{"formula": "tetragonal Br5CsPb2", "sg": "I4/mcm", "xc": "optB88-vdW", "K0 [GPa]": 19, "measured": "bulk modulus 11.5 GPa (tetragonal layered, high-pressure diffraction)"}
{"formula": "SmScO3", "sg": "Pnma", "case": "on the r2SCAN+rVV10 structure", "xc": "r2SCAN", "high-frequency dielectric constant": 4.47}
{"formula": "EuGeLi2S4", "sg": "I-42m", "xc": "LDA", "spin moment of europium [μB]": 6.75}
{"formula": "KYbW", "sg": "C2/c", "xc": "LAK", "mean atomic volume [Å³/atom]": 13.2}
{"formula": "bismuth thiophosphate", "sg": "Ibca", "xc": "BEEF-vdW", "enthalpy of formation [eV/atom]": -0.32}
{"formula": "CeIn5Rh", "sg": "P4/mmm", "xc": "rVV10", "a-axis length [Å]": 4.754, "lattice parameter c [Å]": 7.624, "measured": "a = 4.652, c = 7.544 Å (single crystal, single-crystal X-ray diffraction)"}
{"formula": "Ba2GaTe5Y", "sg": "Cmc21", "xc": "PBE", "mean atomic volume [Å³/atom]": 36.5, "measured": "volume 34.73 Å³/atom (153 K, diffraction)"}
{"formula": "rubidium tetrachlorocuprate", "sg": "Cmce", "xc": "HSEsol", "enthalpy of formation [eV/atom]": -1.54}
{"formula": "Ag8GeS6", "sg": "Pna21", "xc": "LAK", "enthalpy of formation [eV/atom]": -0.32, "measured": "formation enthalpy -288 kJ/mol, or -0.199 eV per atom (at 298 K, by electromotive force measurements)"}
{"formula": "rock-salt lithium bromide", "xc": "vdW-DF2", "C33 [GPa]": 38.3, "C44 [GPa]": 19.8, "C66 [GPa]": 19.8, "measured": "C44 19.1 GPa (single crystal, 298 K)"}
{"formula": "LuNiSi3", "sg": "Cmmm", "xc": "B3LYP", "a-axis length [Å]": 3.928, "lattice constant b [Å]": 20.872, "lattice parameter c [Å]": 3.952}
{"formula": "gadolinium arsenide", "sg": "Fm-3m", "xc": "r2SCAN", "enthalpy of formation [eV/atom]": -1.73, "measured": "formation enthalpy -74.4 kcal/mol (NaCl structure)"}
{"formula": "FeSb2O4", "sg": "P42/mbc", "xc": "optB88-vdW", "spin moment of iron [μB]": 3.32, "measured": "ordered moment 3.8 μB (for Fe, roughly, at 4.2 K, by neutron diffraction, on a powder)"}
{"formula": "Li4GeS4", "sg": "Pnma", "case": "on the r2SCAN structure", "xc": "G0W0@r²SCAN", "calculated Eg^dir [eV]": 4.66, "measured": "band gap 4.13 eV (orthorhombic)"}
{"formula": "tetragonal potassium copper trifluoride", "sg": "I4/mcm", "xc": "vdW-DF-cx", "remark": "the same as without the splitting, since it is a metal in vdW-DF-cx", "maximum Gamma-point phonon wavenumber with the LO-TO correction [1/cm]": 433}
{"formula": "zinc-blende gallium antimonide", "xc": "HSE06", "calculated Eg^dir [eV]": 0.68, "measured": "band gap 0.68 eV (zinc-blende, direct)"}